## In2TaTi [P4/mmm]
HISS results
volume: 19 A^3/atom

## ordered W0.5Mo0.5Te2 [P-6m2]
rev-vdW-DF2 results
volume: 27 A^3/atom

## Mg6GeO8 [Fm-3m]
GGA-PBEsol results
conduction-band effective mass: 0.35 m_0

## CCo3In [Pm-3m]
WC results
computed VBM–CBM gap: 0.0 eV

## Br4CaI2Th [C2]
rev-vdW-DF2 results
conduction-band effective mass: 1.27 m_0

## CsRbSn2O3 [R-3m], -2.4% biaxial strain in the (10-10) plane
PET-OMAD-S (machine-learned potential) results
lowest q = 0 optical phonon frequency ν_opt (minus sign if imaginary): 44.23 cm^-1

## MnFe2Si [Fm-3m], +1.6% biaxial strain in the (110) plane
GGA-PBEsol results
calculated density: 7.540 g cm⁻³
mean NN distance: 2.382 Å
minimum first-shell distance around Mn: 2.388 Å
first-shell Mn bond distance (max.): 2.424 Å
out-of-plane strain ε_⊥ for the (110) orientation: -1.195 %

## Ag2RhCu [P4mm], on the lattice of Ir2RhCu
r²SCAN results
ρ_ab (phonon-limited, 300 K): 10.50 uOhm cm
c-axis resistivity due to electron-phonon scattering at 300 K: 15.09 uOhm cm
electron-phonon mass enhancement parameter λ: 0.252
electron mean free path (EMFP) at 300 K: 9.227 nm

## Hg2Rh3Sb [P-3m1]
r²SCAN results
computed VBM–CBM gap: 0.0 eV

## BeLiSb [F-43m]
MS0 results
volume: 18 A^3/atom
experiment: BeLiSb (P63mc): volume = 16.78 Å³/atom (diffraction)

## ordered Ba0.5Ca0.5ZnGe [Imm2]
r2SCAN+rVV10 results
near-Fermi-level density of states (DOS, window half-width ≈ 0.4 eV): 0.216 states/eV per atom
enthalpy of mixing ΔH_mix from the P63/mmc end members BaZnGe and CaZnGe: 37.79 meV/atom

## BaN2Sn2 [R-3m]
rev-vdW-DF2 results
remark: without LO-TO splitting
maximum zone-center phonon frequency (no LO-TO splitting): 449 cm^-1